S4 Ti1 Zr1 (P-3m1), -1.2% biaxial strain in the (0001) plane | LDA | volume 18.6 Å³ per atom
O4 Ti1 Zr1 (P-4m2) | PBE | volume 10.9 Å³ per atom
Br7 Ga4 (R-3m), -0.75% biaxial strain in the (0001) plane | PBEsol | hole effective mass (harmonic mean over directions) 1.956 m_0 | E(ε) − E(0) 0.437 meV atom⁻¹ | mean in-plane stress (negative in compression) -0.283 GPa
O2 Si1 (P6_222), +2% biaxial strain in the (10-10) plane | non-SCC DFTB (tight binding) | E(ε) − E(0) 6.989 meV atom⁻¹ | mean in-plane stress (negative in compression) 4.288 GPa
SnS, sheet | r2SCAN (remark: doubtful: it relaxed to a cell whose proportions differ from the given one's by over 8%) | E_vac − E_VBM 5.01 eV
As3 La1 Sb2 (P-6m2), +1.5% biaxial strain in the (10-10) plane | LDA | E(ε) − E(0) 3.561 meV atom⁻¹ | mean in-plane stress (negative in compression) 1.584 GPa
WMo3Te8 (Imm2) | rev-vdW-DF2 | largest Te–ligand distance in the first coordination shell 2.736 Å
Hf3 O8 Ti1 (P-4m2) | PBE | ΔE_f -3.25 eV per atom
Ag1 Ba1 Bi1 (P6_3/mmc), at 1 GPa | LDA | calculated VBM–CBM gap 0.00 eV
S4 Sn1 Ti1 (P3m1) | PBE+D3(BJ) | calculated smallest direct gap 0.586 eV
Ge2 Mg1 N4 Pb1 (Cm), at 4 GPa | PBE | volume 13.8 Å³ per atom
Hf2 Ni2 Sn1 (P4/mbm), -1% uniaxial strain along [001] | SevenNet-0 (machine-learned potential) | E(ε) − E(0) 0.284 meV atom⁻¹ | uniaxial stress (+ tensile, − compressive) -0.551 GPa
NaMnO2 (P-1), +1% uniaxial strain along [001], other dimensions held | r2SCAN (remark: doubtful: it includes the strain energy of another functional's geometry) | E(ε) − E(0) 2.987 meV atom⁻¹
Co4Ni3Cu (Pmmm), at 6 GPa | LDA | magnetization M 0.98 μB/atom
LiCuS (P63/mmc), +3% biaxial strain in the (0001) plane, other dimensions held | r2SCAN | calculated smallest direct gap 1.039 eV
L21 LuCu2In, +2.25% shear strain between [110] and [001] | LDA | DOS within ~0.2 eV of E_F 0.333 states/eV per atom | ⟨v_F⟩ 7.134 10⁵ m/s
Al1 N4 Sc3 (I4/mmm), -0.5% biaxial strain in the (001) plane | PBEsol (remark: without LO-TO splitting) | highest Γ-point phonon frequency 587 1/cm
cubic BaZrO3 (Pm-3m) | GW (G0W0 from PBE) | calculated VBM–CBM gap 4.61 eV [experimental value: band gap 5.0 eV (perovskite, powder, optical spectroscopy)]
Br8 F1 N1 Tl12 (P4/m), +3% shear strain between [001] and [100] | PBE | electron band mass 0.37 m_0
Al4 As3 P1 (P-4m2) | PET-MAD-S 1.6 (machine-learned potential) | polycrystalline shear modulus in the Voigt-Reuss-Hill approximation 41.57 GPa | VRH Young's modulus 104.2 GPa | elastic constant C11 134.1 GPa | elastic constant C12 25.16 GPa | elastic constant C13 51.84 GPa | elastic constant C33 107.3 GPa
Zn3O4 (Fd-3m), +2.4% biaxial strain in the (111) plane | PBEsol | lattice parameter along the a axis 8.481 Å | volumetric mass density 5.674 g/cm³ | mean nearest-neighbor separation 1.984 Å | d_min(Zn–first shell) 1.946 Å | largest Zn–ligand distance in the first coordination shell 2.052 Å | strain perpendicular to the (111) plane -2.231 %
Hf2 Si4 Ti1 Zr1 (Pm), +1.5% biaxial strain in the (001) plane | PBEsol | volume 16.6 Å³ per atom
Mg3MnZn2O6 (P3m1) | MACE-MPA-0 (machine-learned potential) (remark: not the ground state) | lowest optical phonon frequency at Γ (imaginary shown as negative) 55.93 1/cm
thortveitite-type In2Ge2O7 | PET-OMAD-S (machine-learned potential) | volume 13.0 Å³ per atom [experimental value: volume 12.54 Å³/atom (diffraction)]